When the (100) surface of CuBiOTe in P4/nmm (8.0 Å film) is calculated with r2SCAN meta-GGA, the theoretical band-gap energy is 0.27 eV. Measurements on bulk CuBiOTe (P4/nmm) find a band gap of 0.4 eV (optical measurement).
We ran r2SCAN meta-GGA on trigonal Y3Lu2AlO9 in P31m (remark: doubtful: the cell and its end members may not have kept one structure) and found that its energy of mixing ΔE_mix (reference states: YLuO3 and YAlO3, both in space group P3m1) is -74.93 meV atom⁻¹.
When rhombohedral antimony(III) sulfide in R-3m is calculated with SCAN, the reciprocal of the direction-averaged inverse hole effective mass is 0.244 m₀.
We ran r2SCAN+rVV10 on graphite (carbon) in P63/mmc and found that its unit-cell parameter a is 2.457 Å and its unit cell dimension c is 6.673 Å. Experimentally, it has a = 2.461, c = 6.708 Å (graphite, 288 K, natural specimen, X-ray diffraction).
We ran MS2 on the neutral Al vacancy (site 5 of 5) in trigonal WMoAl10 in P312 (36-atom cell) (remark: doubtful: the average over energy may be far from the value at the Fermi level itself, and can even change the other way) and found that its DOS near EF (about ±0.4 eV) is 0.259 states/eV per atom.
We ran DFT (PBE) on a neutral Zr-on-Pb antisite defect in a sheet of PbZrS2F2 (24-atom cell) (remark: doubtful) and found that its work function φ is 4.98 eV.
We ran r2SCAN meta-GGA on trigonal TiWN in P3m1 and found that its DOS near EF (about ±0.4 eV) is 0.421 states/eV per atom.
We ran MACE-MPA-0+D3(BJ) (machine-learned potential) on hexagonal Al3GaB4N4As4 in P-6m2 (remark: doubtful: it relaxed to a cell whose proportions differ from the given one's by over 8%) and found that its formation energy per atom is -0.13 eV/atom.